First-principles data

| formula | space group | system | method | calculated electronic band gap [eV] | lab value |
|---|---|---|---|---|---|
| ordered GaTe0.5Se0.5 | P63mc | two-dimensional (2D) nanosheet, 3 layers | PBE+D3 | 0.65 | GaTe0.5Se0.5 (alloy, monoclinic, C2/m): band gap = 1.8 eV (nanostructure, photoluminescence) |
| (11-20) WC-type VN surface | - | 4.1 Å film | DFT-PBE | 0.00 | bulk VN (NaCl type, Fm-3m): band gap = 0 eV (a metal, no gap) |
| LaY3O6 | P3m1 | (11-20) surface, 3.7 Å film | HSE06+D3(BJ) | 3.99 | - |
| MgSiN2 | R-3m | (11-20) surface, 7.1 Å film | DFT-PBEsol | 1.32 | bulk MgSiN2 (wurtzite-type superstructure, orthorhombic, Pna21): band gap = 5.6 eV (powder, X-ray absorption and emission spectroscopy) |
| ZnTe | F-43m | - | BLYP+U | 1.61 | band gap = 2.26 eV (bulk) |
| Al2SeS | Pmn21 | (100) surface, 7.5 Å film | HSE06@PBE | 2.01 | - |
| (010) ordered Hf0.5Zr0.5O2 surface | P21/m | 3.6 Å film | DFT-HSE06 | 5.16 | - |
| ZnO | F-43m | - | HSE06@PBE | 2.35 | band gap = 3.27 eV (zinc blende) |
| TaW | - | (100)-oriented slab, about 11 Å thick, with Al for the outermost W | DFT-r2SCAN | 0.00 | - |
| (110) ordered Mg0.2Zn0.8O surface | I4/mmm | 4.3 Å film | B3LYP | 2.92 | Mg0.2Zn0.8O (wurtzite, P63mc): band gap = 3.58 eV (film, 300 K, UV-Vis transmittance and reflectance) |
| (100) Ge2Si surface | C2/m | 18.0 Å film, hydrogen-capped | DFT-PBE | 0.72 | - |
| AlBAs2 | P-4m2 | - | GW (G0W0 from PBE) | 1.30 | - |